First-principles data

| Crystal | Space group | Case | expt. | Method | Remark | Result |
|---|---|---|---|---|---|---|
| B1 MgO | - | - | a = 4.2 Å (rock salt, powder XRD), density 3583 kg/m³ (periclase) | DFT-PBE | - | lattice constant a 4.247 Å; density 3.495 g/cm³; mean distance to the nearest neighbour 2.123 Å; shortest distance from Mg to its first shell of neighbours 2.123 Å; longest distance from Mg to its first shell of neighbours 2.123 Å |
| AlB2-type Al2Th | - | -1.2% strain applied along the [0001] axis | unstrained Al2Th (AlB2 type, P6/mmm): a = 4.393, c = 4.164 Å (X-ray powder diffraction); unstrained Al2Th (P6/mmm): density 6.822 g/cm³ (X-ray density) | DFT-r2SCAN | - | lattice constant a 4.417 Å; lattice constant c 4.140 Å; density 6.790 g/cm³; mean distance to the nearest neighbour 2.795 Å; shortest distance from Al to its first shell of neighbours 2.550 Å; longest distance from Al to its first shell of neighbours 2.550 Å |
| PtSnSe4 | - | 2D slab | - | DFT-PBEsol | - | lattice constant a 3.754 Å; lattice constant b 6.486 Å; mean distance to the nearest neighbour 2.539 Å; height between the outermost atoms 3.000 Å |
| MoSnSe4 | #187 | -1% (0001) biaxial strain | - | rev-vdW-DF2 | - | lattice constant a 3.487 Å; lattice constant c 12.97 Å; density 6.454 g/cm³; mean distance to the nearest neighbour 2.653 Å; shortest distance from Sn to its first shell of neighbours 2.724 Å; longest distance from Sn to its first shell of neighbours 2.724 Å |
| Ni7Hg3Ba2O14 | #12 | - | - | PBE+U | - | lattice constant a 11.04 Å; lattice constant b 6.076 Å; lattice constant c 10.21 Å; β of the conventional cell 91.20 ° |
| MgSiO3 | #155 | +1.2% strain applied along the [1-100] axis | unstrained MgSiO3 (orthopyroxene, Pbca): density 3.198 g/cm³ | DFT-PBE | - | lattice constant a 4.934 Å; lattice constant c 12.88 Å; density 3.714 g/cm³; mean distance to the nearest neighbour 1.853 Å; shortest distance from Si to its first shell of neighbours 1.814 Å; longest distance from Si to its first shell of neighbours 1.848 Å |
| AlMnBi2O6 | #123 | 8 GPa | - | DFT-PBE | - | lattice constant a 3.810 Å; lattice constant c 7.531 Å; density 9.050 g/cm³; mean distance to the nearest neighbour 2.041 Å; mean distance from the Bi site to its 12 nearest neighbours 2.684 Å |
| Ti2ZrPb3O9 | #8 | - | - | DFT-PBEsol | - | lattice constant a 10.07 Å; lattice constant b 5.612 Å; lattice constant c 6.969 Å; density 8.038 g/cm³; mean distance to the nearest neighbour 2.015 Å; β of the conventional cell 92.16 ° |
| InGa3Se2S2 | P3m1 | +3% uniaxial strain along [1-100] | - | PBE+D3(BJ) | - | lattice constant a 3.828 Å; lattice constant c 15.80 Å; density 4.607 g/cm³; mean distance to the nearest neighbour 2.460 Å; shortest distance from In to its first shell of neighbours 2.511 Å; longest distance from In to its first shell of neighbours 2.624 Å |
| InScYN3 | #12 | - | - | DFT-r2SCAN | - | lattice constant a 10.43 Å; lattice constant b 4.723 Å; lattice constant c 6.680 Å; density 6.187 g/cm³; mean distance to the nearest neighbour 2.293 Å; β of the conventional cell 108.6 ° |
| TaNbO5 | Pmm2 | -1% biaxial strain in the (100) plane | - | DFT-PBE | - | lattice constant a 3.885 Å; lattice constant b 12.94 Å; lattice constant c 3.912 Å; density 5.978 g/cm³; mean distance to the nearest neighbour 1.892 Å; shortest distance from Nb to its first shell of neighbours 1.797 Å |
| Nb2TaN3 | #11 | +2% strain applied along the [001] axis | - | DFT-r2SCAN | - | lattice constant a 5.383 Å; lattice constant b 3.069 Å; lattice constant c 7.810 Å; density 10.53 g/cm³; mean distance to the nearest neighbour 2.189 Å; shortest distance from N to its first shell of neighbours 2.166 Å |
| WTiO5 | #26 | - | - | DFT-PBEsol | - | lattice constant a 3.381 Å; lattice constant b 11.71 Å; lattice constant c 5.615 Å; density 4.656 g/cm³; mean distance to the nearest neighbour 1.791 Å; shortest distance from W to its first shell of neighbours 1.722 Å |
| InGa2AlSb4 | R3m | -1.5% uniaxial strain along [0001] | - | DFT-r2SCAN | - | lattice constant a 4.434 Å; lattice constant c 42.70 Å; density 5.266 g/cm³; mean distance to the nearest neighbour 2.662 Å; shortest distance from Ga to its first shell of neighbours 2.631 Å; longest distance from Ga to its first shell of neighbours 2.690 Å |
| SnSi2O6 | #21 | 7.5 GPa | - | DFT-PBE | - | lattice constant a 5.174 Å; lattice constant b 8.839 Å; lattice constant c 5.895 Å; density 3.337 g/cm³; mean distance to the nearest neighbour 1.642 Å; shortest distance from Sn to its first shell of neighbours 1.931 Å |
| ordered CuMnP0.25As0.75 | #38 | +1% (001) biaxial strain | - | DFT-PBEsol | not the ground state; doubtful | lattice constant a 3.523 Å; lattice constant b 7.134 Å; lattice constant c 12.59 Å; shortest distance from As to its first shell of neighbours 2.355 Å; longest distance from As to its first shell of neighbours 2.707 Å; strain normal to the (001) plane -0.771 % |
| ordered Hf0.5Ti0.5N | #187 | -1% strain applied along the [1-100] axis | - | DFT-PBEsol | - | lattice constant a 3.009 Å; lattice constant c 5.232 Å; density 10.23 g/cm³; mean distance to the nearest neighbour 2.153 Å; shortest distance from Hf to its first shell of neighbours 2.204 Å; longest distance from Hf to its first shell of neighbours 2.215 Å |
| Sn2Cd2GeO8 | #12 | - | - | DFT-r2SCAN | - | lattice constant a 13.96 Å; lattice constant b 3.148 Å; lattice constant c 10.29 Å; density 6.173 g/cm³; mean distance to the nearest neighbour 1.994 Å; β of the conventional cell 127.9 ° |
| half-Heusler NiMnSb | F-43m | at 10 GPa | NiMnSb (C1_b half-Heusler, F-43m) at ambient pressure: density 7530 kg/m³, or 7.53 g/cm³; NiMnSb (F-43m) at ambient pressure: a = 5.929 Å | DFT-PBEsol | - | lattice constant a 5.691 Å; density 8.483 g/cm³; mean distance to the nearest neighbour 2.464 Å; shortest distance from Mn to its first shell of neighbours 2.464 Å; longest distance from Mn to its first shell of neighbours 2.464 Å; change in volume -6.480 % |
| Cr2As | #129 | +2% (001) biaxial strain | unstrained Cr2As (Cu2Sb type, P4/nmm): a = 3.6, c = 6.34 Å; unstrained Cr2As (tetragonal, P4/nmm): density 7.04 g/cm³ (298 K) | DFT (LDA) | - | lattice constant a 3.528 Å; lattice constant c 6.105 Å; density 7.821 g/cm³; mean distance to the nearest neighbour 2.416 Å; shortest distance from Cr to its first shell of neighbours 2.385 Å; longest distance from Cr to its first shell of neighbours 2.651 Å |
| orthorhombic TiBaO3 | - | - | a = 3.984, b = 5.674, c = 5.692 Å (diffraction, on the paper's own axes); TiBaO3 (tetragonal, P4mm): density 6000 kg/m³ | DFT-PBEsol | - | lattice constant a 3.961 Å; lattice constant b 5.684 Å; lattice constant c 5.706 Å; density 6.029 g/cm³; mean distance to the nearest neighbour 2.071 Å; shortest distance from O to its first shell of neighbours 1.867 Å |
| WSnS4 | Imma | -1% biaxial strain in the (001) plane | - | DFT-PBEsol | - | lattice constant a 6.584 Å; lattice constant b 7.482 Å; lattice constant c 10.73 Å; density 5.416 g/cm³; mean distance to the nearest neighbour 2.425 Å; shortest distance from S to its first shell of neighbours 2.366 Å |
| TaLi7O6 | #146 | - | - | DFT-PBEsol | - | lattice constant a 5.532 Å; lattice constant c 14.56 Å; density 4.204 g/cm³; mean distance to the nearest neighbour 1.919 Å; shortest distance from Ta to its first shell of neighbours 1.988 Å; longest distance from Ta to its first shell of neighbours 2.029 Å |
| Al5Cd3 | #10 | - | - | DFT-r2SCAN | - | lattice constant a 4.862 Å; lattice constant b 2.996 Å; lattice constant c 10.37 Å; density 5.203 g/cm³; mean distance to the nearest neighbour 2.847 Å; β of the conventional cell 93.88 ° |
| ordered InAs0.5Sb0.5 | #115 | 4.5 GPa | - | DFT-PBE | - | lattice constant a 4.407 Å; lattice constant c 6.228 Å; density 5.852 g/cm³; mean distance to the nearest neighbour 2.669 Å; shortest distance from As to its first shell of neighbours 2.638 Å; longest distance from As to its first shell of neighbours 2.638 Å |
| orthorhombic LaScO3 | Pnma | +1.5% uniaxial strain along [100] | LaScO3 (Pnma): a = 5.791, b = 8.095, c = 5.68 Å (diffraction, on the paper's own axes); unstrained LaScO3 (perovskite, Pnma): density 5.786 g/cm³ (from unit-cell volume) | DFT-PBEsol | - | lattice constant a 5.850 Å; lattice constant b 8.009 Å; lattice constant c 5.611 Å; density 5.857 g/cm³; mean distance to the nearest neighbour 2.147 Å; shortest distance from O to its first shell of neighbours 2.091 Å |
| Mn2YbSb2 | #164 | - | a = 4.526, c = 7.445 Å (X-ray diffraction) | DFT-PBEsol | - | lattice constant a 4.347 Å; lattice constant c 7.256 Å; density 7.363 g/cm³; mean distance to the nearest neighbour 2.700 Å; shortest distance from Mn to its first shell of neighbours 2.596 Å; longest distance from Mn to its first shell of neighbours 2.995 Å |
| ZnBeSeTe | #156 | +1.5% (0001) biaxial strain | - | DFT-PBE | - | lattice constant a 4.083 Å; lattice constant c 6.575 Å; density 4.916 g/cm³; mean distance to the nearest neighbour 2.373 Å; shortest distance from Be to its first shell of neighbours 2.245 Å; longest distance from Be to its first shell of neighbours 2.495 Å |
| EuIn2SiGe | I4mm | - | - | DFT-PBEsol | - | lattice constant a 4.325 Å; lattice constant c 12.44 Å; density 6.886 g/cm³; mean distance to the nearest neighbour 2.750 Å |
| Cs2Cu2TiSe4 | P42/mcm | at 1.5 GPa | Cs2Cu2TiSe4 (P42/mcm) at ambient pressure: a = 5.852 Å (153 K, X-ray diffraction) | DFT-PBEsol | - | lattice constant a 5.714 Å; lattice constant c 13.98 Å; density 5.507 g/cm³; mean distance to the nearest neighbour 2.660 Å; shortest distance from Cs to its first shell of neighbours 3.564 Å; longest distance from Cs to its first shell of neighbours 4.166 Å |
| ordered Mg0.25Zn0.25Cd0.5F2 | #71 | - | - | DFT-PBEsol | - | lattice constant a 6.549 Å; lattice constant b 6.962 Å; lattice constant c 6.989 Å; density 4.862 g/cm³; mean distance to the nearest neighbour 2.040 Å |
| InNiF3 | Pm-3m | - | - | PBE+U | - | lattice constant a 4.133 Å |